We ran r2SCAN+D3(BJ) on SeF4 (space group P21) (remark: doubtful: it relaxed to a cell whose proportions differ from the given one's by over 8%) and found that its lowest zone-center optical phonon frequency (negative if imaginary) is 22.18 cm⁻¹.
When ε-FeSi-type NiSi (-3% (001) biaxial strain) is calculated with r2SCAN (remark: without LO-TO splitting), the highest Γ-point phonon frequency is 407 cm⁻¹. When NiSi (Pnma) is measured, the highest zone-centre phonon is 398 cm⁻¹ (film, Raman scattering at room temperature).